ordered Zr0.5Ti0.5O2 in Cmmm, no. 65, (001) biaxial strain, ε = +2.4% / LDA / longest Ti–X distance (X = first-shell neighbor): 1.983 Å / strain along the (001) plane normal: -1.506 %
ordered Si0.375Ge0.625 in Pmm2, no. 25 / PET-OMat-S (machine-learned potential) / average volume per atom: 22.4 Å³ per atom
LiHS in Ama2, no. 40 / MS2 / computed bandgap: 4.12 eV
Cu3Au-type HfIr3 / r²SCAN (remark: doubtful) / average nearest-neighbor distance ⟨dNN⟩: 2.788 Å
Ta3Ni2Si in Fd-3m, no. 227, 5 GPa / GGA-PBE (remark: doubtful: the average over energy may be far from the value at the Fermi level itself, and can even change the other way) / N(E) within ~0.4 eV of EF: 0.830 states/eV per atom
ordered Zr0.75Hf0.25O2 in Pmm2, no. 25, uniaxially strained by +1.5% along [100] / GGA-PBEsol / length of lattice vector a: 3.632 Å / b: 7.093 Å / cell length c: 5.159 Å / density ρ: 7.247 g/cm3 / average nearest-neighbor distance ⟨dNN⟩: 2.070 Å / minimum distance from Hf to its nearest neighbors: 2.056 Å
SrCu2As2 in P-3m1, no. 164, +2.4% equibiaxial strain in (0001), other strain components zero / GGA-PBEsol / N(E) within ~0.2 eV of EF: 0.737 states/eV per atom / total energy per atom referenced to zero strain: 9.955 meV/atom / direction-averaged in-plane stress σip (positive for tension): 3.178 GPa
SnGeS3Se in Ima2, no. 46 / r²SCAN / computed min. direct gap: 0.502 eV
SnHgSeTe in Pm, no. 6, (100) biaxial strain, ε = -1.6% / rVV10 / average volume per atom: 29.0 Å³ per atom
NbW in Cmmm, no. 65, 6 GPa / GGA-PBE / average volume per atom: 16.5 Å³ per atom
Hf5CAs4 in R-3m, no. 166 / SCAN (remark: doubtful: it includes the strain energy of another functional's geometry) / E_form: -0.95 eV atom⁻¹
rock-salt SmO / GGA-PBEsol / average volume per atom: 15.1 Å³ per atom [observed: volume = 15.52 Å³/atom (diffraction)]
GaAl2BN4 in P3m1, no. 156 / PET-OMAD-S (machine-learned potential) / E_form: -0.98 eV atom⁻¹
MnFe5Sn2Ge2 in Cm / GGA-PBE / N(E) within ~0.2 eV of EF: 0.514 states/eV per atom / near-EF spin polarization: -5.70 % / maximum site-projected spin moment: 2.185 Bohr magnetons
Mg2SnGeN4 in Pc, no. 7, (001) biaxial strain, ε = -1% / GGA-PBE / CBM effective mass: 0.21 mₑ
CuSiSb2 in P4/mmm, no. 123 / GGA-PBEsol / length of lattice vector a: 3.267 Å / cell length c: 7.303 Å / density ρ: 7.142 g/cm3 / average nearest-neighbor distance ⟨dNN⟩: 2.915 Å / minimum distance from Sb to its nearest neighbors: 2.885 Å / longest Sb–X distance (X = first-shell neighbor): 3.458 Å
CoAgCu2 in Pmm2, no. 25 / r2SCAN+rVV10 / computed bandgap: 0.00 eV
Ti2W2Cu in Cm, +1% uniaxial strain along [010] / EAM (force field) (remark: doubtful: it relaxed to a cell whose proportions differ from the given one's by over 8%) / average volume per atom: 16.0 Å³ per atom
Ca2OTe in R-3m, no. 166 / SevenNet-0 (machine-learned potential) / wavenumber of the lowest-lying optical phonon at the Brillouin zone centre (negative if imaginary): 74.88 cm^-1
half-Heusler ZrCoBi / r2SCANh / computed bandgap: 1.59 eV
Sc2InYN4 in Cmmm, no. 65 / GGA-PBE (remark: without LO-TO splitting) / ω_max(Γ): 606 cm^-1
Rh2Ni3Al10 in P4/mmm, no. 123, (001) biaxial strain, ε = +1.5% / GGA-PBE / N(E) within ~0.4 eV of EF: 0.421 states/eV per atom / total energy per atom referenced to zero strain: 4.560 meV/atom / direction-averaged in-plane stress σip (positive for tension): 3.134 GPa
MgCuZn4O6 in P3m1, +1.5% biaxial strain in the (0001) plane / GGA-PBE / strain along the (0001) plane normal: -1.550 %
Ba2MnVO6 in Fm-3m / PBE+U / length of lattice vector a: 8.030 Å